Simulation summary

GGA-PBEsol gives MnVO2S2 (space group Pm) (P = 4 GPa) an electronic density of states near the Fermi level (within about 0.2 eV) of 0.594 states/eV per atom, an electron spin polarization in an energy window around EF of -37.54 % and a max. atomic spin moment ms of 2.257 Bohr magnetons.
PET-MAD-S 1.6 (machine-learned potential) predicts that PdAuSn8 (space group C222) (biaxially strained by -0.75% in the (001) plane) has a cell volume per atom of 24.7 Å³/atom.
PBE+U predicts that BaSr3VO6 (space group R-3c) has a net magnetic moment μ of 0.09 Bohr magnetons per atom.
mBJ gives CaSrZr2O6 (space group P4/mmm) (remark: doubtful) a hole effective mass (harmonic mean over directions) of 1.509 m₀.
MACE-MPA-0 (machine-learned potential) gives Hf2GeSiO8 (space group I-4) (uniaxial strain ε = +1.5% along [100]) an elastic strain energy of 2.209 meV/atom and a σ (uniaxial, tension positive) of 4.613 GPa.
GGA-PBE predicts that CaNiSi2O6 clinopyroxene (uniaxial [001] strain of +2%, laterally clamped) has a net magnetic moment μ of 0.20 Bohr magnetons per atom.
PBE0@PBE predicts that In4Se3S (space group P3m1) (+1.2% biaxial strain in the (0001) plane) has a calculated direct band gap of 1.324 eV.
Experimentally, unstrained LiAlO2 (P41212) has a volume of 10.43 Å³/atom (345 K, diffraction). rSCAN gives layered alpha-lithium aluminate (biaxially strained by -1.2% in the (0001) plane) a cell volume per atom of 7.8 Å³/atom.